Calculations on Zr3S2Se2Te2 [C2/m] with rev-vdW-DF2 yield a Zr-site bond length averaged over the 6 nearest neighbours of 2.724 Å. With PBE, we obtain for ScAlO3 [R3m] an elastic stiffness constant C13 of 137.9 GPa, an elastic stiffness constant C33 of 286.4 GPa, an elastic stiffness constant C44 of 124.0 GPa, an isotropic Poisson ratio (VRH) of 0.287, a longitudinal sound velocity vl (polycrystalline) of 9.226 km/s and a polycrystalline transverse sound velocity of 5.040 km/s. As measured, ScAlO3 (perovskite, Pnma) has a longitudinal speed of sound of 10.08 km/s (isotropic aggregate) and a transverse speed of sound of 5.72 km/s (isotropic aggregate). Calculations on CeNi4Sn [Cmmm] with optB86b-vdW (remark: doubtful: it includes the strain energy of another functional's geometry) yield a formation energy from the elements of -0.4 eV per atom. Calculations on NaLiClBr [R3m] (-2.25% uniaxial strain along [0001], other dimensions held) with PBE yield a static relative permittivity of 11. Calculations on Mn2OTe [P-6m2] with PBE (remark: doubtful) yield a formation energy from the elements of -0.4 eV per atom. With PBEsol, we obtain for RhNiCuAl3 [Cmcm] a wavenumber of the lowest-lying optical phonon at the Brillouin zone centre (negative if imaginary) of -75.65 cm⁻¹. With vdW-DF-cx, we obtain for SnO2 [I4/m] ([001] axis strained uniaxially by +1.6%) a CBM effective mass of 0.28 m0. As measured, unstrained SnO2 (P42/mnm) has an electron mass of 0.3 m_e (density-of-states). With MACE-MPA-0 (machine-learned potential), we obtain for Li2FeP2S6 [P312] ((0001) in-plane biaxial strain of +0.5%) a strain energy per atom of 0.296 meV/atom and an average in-plane stress (tensile positive) of 0.500 GPa. Calculations on NiNbO3 [P1] with r2SCAN yield a magnetization M of 0.2 μB/atom. Calculations on TiVO4 [I-4m2] with PBE yield a formation energy from the elements of -2.7 eV per atom. With PBE+U, we obtain for KNiSiO4 [P63] a largest single-site spin moment (m_max) of 2.140 μ_B. With PET-OMat-S (machine-learned potential), we obtain for SiGe [P63/mmc] (-2.4% uniaxial strain along [11-20]) a cell volume per atom of 22 Å3/atom. With PBE, we obtain for GeSiO4 [P-421m] a calculated band gap Eg of 2.9 eV. With PET-MAD-S 1.6 (machine-learned potential), we obtain for HfNi2Si2 [I4/mmm] ((100) in-plane biaxial strain of +2%) a strain energy per atom of 8.525 meV/atom and an average in-plane stress (tensile positive) of 4.859 GPa. Calculations on Hf4Sn2CN [P-3m1] with PET-OMat-S (machine-learned potential) yield an elastic stiffness constant C44 of 94.85 GPa. With PET-OMAD-S+D3(BJ) (machine-learned potential), we obtain for W2Mo2S3Se5 [P3m1] ((0001) in-plane biaxial strain of -1.6%) a strain energy per atom of 7.934 meV/atom and an average in-plane stress (tensile positive) of -4.581 GPa. With LDA, we obtain for InAlO3 [R32] (+0.75% uniaxial strain along [1-100]) a CBM effective mass of 0.27 m0. With PBE, we obtain for Sc2Ru3Ni3C2 [P-4m2] a formation energy from the elements of -0.3 eV per atom. Calculations on PbSnZr2O6 [R3m] with SevenNet-0 (machine-learned potential) yield a wavenumber of the lowest-lying optical phonon at the Brillouin zone centre (negative if imaginary) of 39.59 cm⁻¹. With LDA, we obtain for AgNi2Sn [Pmm2] (remark: doubtful: it includes the strain energy of another functional's geometry) a formation energy from the elements of 0.0 eV per atom. Calculations on TiCo6Ge6 [P6/mmm] with MACE-MPA-0 (machine-learned potential) yield a formation energy from the elements of -0.3 eV per atom. Calculations on cubic MgZrF6 with HSE06@PBE yield a calculated lowest direct band-gap energy E_dir of 9.465 eV. With PET-OMat-S (machine-learned potential), we obtain for InBi [Immm] a cell volume per atom of 31 Å3/atom. Experimentally, InBi (P4/nmm) has a volume of 29.88 Å³/atom (diffraction). With PBE+D3(BJ), we obtain for W3MoSe2Te6 [Pm] a cell volume per atom of 24 Å3/atom. Calculations on chalcostibite-type CuSbSe2 ((001) in-plane biaxial strain of +1.5%) with MACE-MPA-0 (machine-learned potential) yield a strain energy per atom of 2.131 meV/atom and an average in-plane stress (tensile positive) of 0.900 GPa. With PBEsol, we obtain for ScAlN2 [P4/mmm] ([100] axis strained uniaxially by +2%) a cell volume per atom of 10 Å3/atom. Calculations on Ga5AlN6 [P3m1] with GFN1-xTB (tight binding) yield a cell volume per atom of 13 Å3/atom. Calculations on Cu2In2SeS3 [C2] with r2SCAN yield a Hill-averaged shear modulus GH of 26.27 GPa, a Young's modulus (Voigt–Reuss–Hill average) of 70.08 GPa, an isotropic Poisson ratio (VRH) of 0.334, a longitudinal sound velocity vl (polycrystalline) of 4.580 km/s and a polycrystalline transverse sound velocity of 2.288 km/s. Calculations on Sn4SSe2Te [Pmmm] with LDA yield a Hill-averaged shear modulus GH of 28.32 GPa, a Young's modulus (Voigt–Reuss–Hill average) of 73.12 GPa, an isotropic Poisson ratio (VRH) of 0.291, a longitudinal sound velocity vl (polycrystalline) of 3.906 km/s, a polycrystalline transverse sound velocity of 2.120 km/s and a θD from the mean sound velocity of 237.4 K. With PBE, we obtain for BiScO3 [Pm-3m] (on the lattice of BiAlO3) a calculated lowest direct band-gap energy E_dir of 1.261 eV. With PBEsol, we obtain for MnCo2 [P-3m1] a cell volume per atom of 10 Å3/atom. With PBEsol, we obtain for a free-standing 2D crystal of TiGePTe2 (biaxial in-plane strain ε = +1%) an average nearest-neighbor distance ⟨dNN⟩ of 2.653 Å, a distance between the outermost atomic planes of 6.782 Å, a minimum first-shell coordination distance d_min of Ge of 2.700 Å and a longest center-to-vertex distance in the Ge coordination polyhedron of 2.805 Å.